Computed values

At the GGA-PBEsol level, a 2D sheet of AuCuF<sub>2</sub>O<sub>4</sub> (remark: doubtful) shows a hole effective mass (harmonic mean over directions) of 2.496 m0. At the Stillinger-Weber (force field) level, Cd<sub>6</sub>S<sub>3</sub>SeTe<sub>2</sub> [No. 157] shows a volume per atom of 28.1 Å3/atom. At the PET-MAD-S 1.6 (machine-learned potential) level, macedonite (lead titanate) (-1.6% biaxial strain in the (110) plane) shows a strain energy per atom of 3.897 meV atom⁻¹ and an average of the two in-plane principal stresses (tension taken as positive) of -3.071 GPa. At the HSE06@PBE level, indium monotelluride [No. 12] (+0.75% biaxial strain in the (001) plane) (remark: doubtful: the step to a band edge, which was taken from another method's bands, may not hold here) shows a calculated minimum direct band gap of 0.600 eV. Experiment gives unstrained InTe (I4/mcm) a band gap of 0.22 eV (polycrystal, optical absorption).